DFT results

When Y6AgZn3 (P21/m) is calculated with r2SCAN meta-GGA, the cell volume per atom is 25.2 A^3/atom.
When Sr11Al4Sn3 (Fm-3m) is calculated with r2SCAN meta-GGA, the cell volume per atom is 36.6 A^3/atom.
When Ti3Nb3GeSi2 (P-62m) is calculated with r2SCAN meta-GGA, the cell volume per atom is 16.1 A^3/atom.
We ran r2SCAN meta-GGA on Ca4AcO(BO3)3 (Cm) and found that its cell volume per atom is 13.2 A^3/atom.
We ran r2SCAN meta-GGA on BaSrCmNbO6 (P-1) and found that its cell volume per atom is 15.2 A^3/atom.
Experiment gives Ca2(SO3)2·H2O (Pbcn) a volume of 13.05 Å³/atom (diffraction). When calcium sulfite hemihydrate (Ca2(SO3)2·H2O) is calculated with r2SCAN meta-GGA, the cell volume per atom is 13.0 A^3/atom.
When Sr6AgZn2 (C2/m) is calculated with r2SCAN meta-GGA, the cell volume per atom is 39.0 A^3/atom.
We ran r2SCAN+rVV10 on BaLa2P (R3m) and found that its cell volume per atom is 39.8 A^3/atom.
When KAgUSe3 (Cmcm) is calculated with r2SCAN+rVV10, the cell volume per atom is 27.2 A^3/atom.
When Pt2InSi2 (C2/m) is calculated with r2SCAN meta-GGA, the cell volume per atom is 17.1 A^3/atom.
When Nb2In5 (P4/mbm) is calculated with r2SCAN meta-GGA, the cell volume per atom is 21.6 A^3/atom.
We ran r2SCAN+rVV10 on Cs4ZrTe4 (P42/nmc) and found that its cell volume per atom is 50.8 A^3/atom.
When RbLa(SO4)2 (P2/c) is calculated with r2SCAN meta-GGA, the cell volume per atom is 16.0 A^3/atom.
We ran r2SCAN meta-GGA on BaCm(PO4)2 (C2/c) and found that its cell volume per atom is 13.2 A^3/atom.
We ran r2SCAN meta-GGA on Ni4Ir2In2C (P4/mmm) and found that its cell volume per atom is 12.8 A^3/atom.
When La2Ni3CuP4 (P-4m2) is calculated with r2SCAN meta-GGA, the cell volume per atom is 15.7 A^3/atom.
When Rb2SnO2 (P212121) is measured, the volume is 24.10 Å³/atom (diffraction). We ran r2SCAN meta-GGA on Rb2SnO2 (P212121) and found that its cell volume per atom is 24.4 A^3/atom.
We ran r2SCAN+rVV10 on Cs3BeBr5 (I4/mcm) and found that its cell volume per atom is 36.2 A^3/atom.
As measured, V2O3 (C2/c) has a volume of 10.01 Å³/atom (diffraction). When V2O3 (C2/c) is calculated with r2SCAN+U, the cell volume per atom is 10.1 A^3/atom.
As measured, C6H8AgBF4N4 (P-1) has a volume of 11.35 Å³/atom (293 K, diffraction). When C6H8AgBF4N4 (P-1) is calculated with r2SCAN+rVV10, the cell volume per atom is 10.1 A^3/atom.
We ran r2SCAN meta-GGA on TiMnAl2 (P4/mmm) and found that its cell volume per atom is 14.9 A^3/atom.
When SnSb3As (Cc) is calculated with r2SCAN+rVV10, the cell volume per atom is 31.0 A^3/atom.
We ran r2SCAN+rVV10 on Ca6In2NSe (Fm-3m) and found that its cell volume per atom is 27.9 A^3/atom.
We ran r2SCAN meta-GGA on LaAu5 (P6/mmm) and found that its cell volume per atom is 21.1 A^3/atom.
When C14H16N4O3 (P-1) is calculated with r2SCAN+rVV10, the cell volume per atom is 8.4 A^3/atom.
When RbLaCu2F8 (I422) is calculated with r2SCAN meta-GGA, the cell volume per atom is 15.5 A^3/atom.
We ran r2SCAN+rVV10 on C18H26Mo4N6O14 (P-1) and found that its cell volume per atom is 9.2 A^3/atom.
When NaCaBr2Cl (Cmcm) is calculated with r2SCAN+rVV10, the cell volume per atom is 27.1 A^3/atom.
When Hf3TcRu2 (P4/mmm) is calculated with r2SCAN meta-GGA, the cell volume per atom is 16.9 A^3/atom.
When LiGaCr4S8 (F-43m) is calculated with r2SCAN meta-GGA, the cell volume per atom is 18.0 A^3/atom.
When YFe3Co2 (P6/mmm) is calculated with r2SCAN meta-GGA, the cell volume per atom is 14.5 A^3/atom.
We ran r2SCAN+U on CaCo3Rh4O12 (Im-3) and found that its cell volume per atom is 10.2 A^3/atom.